DFT results

formula & space group & system & functional & remark & largest atomic spin magnetic moment [μB] & experiment \\
\hline
VTiTaO$_{6}$ & #102 & - & SCAN+rVV10 & - & 1.765 & - \\
ScZn$_{3}$InO$_{6}$ & #160 & neutral missing zinc atom (site 3 of 3), 33-atom simulation cell & r²SCAN & - & 0.223 & - \\
AcScO$_{3}$ & #74 & zirconium atom occupying an actinium lattice site, 1-in-8 replacement & r²SCAN & doubtful: differences from other cells or methods may come from unequal k-meshes, smearings or other settings & 0.466 & - \\
LiOsCl6 & C2/m & - & vdW-DF2 & - & 1.837 & - \\
Cs$_{2}$CrF$_{6}$ & #225 & (110) slab, 6.3 Å slab & PBEsol & - & 1.676 & - \\
Hf2WTiO8 & Pm & Cl substituting for O (site 6 of 8), 1 in 16 & HISS & - & 1.570 & - \\
RbVBr$_{3}$ & - & (10-10)-oriented slab, thickness ≈ 13 Å, K substituted for the outermost Rb & PBEsol & - & 2.591 & - \\
AgNiO$_{2}$ & #15 & - & HSE06 & - & 0.952 & AgNiO2 (2H hexagonal, charge-ordered sqrt3 x sqrt3 cell, P6322): ordered moment 1.522 μB (for Ni, 4 K, neutron powder diffraction) \\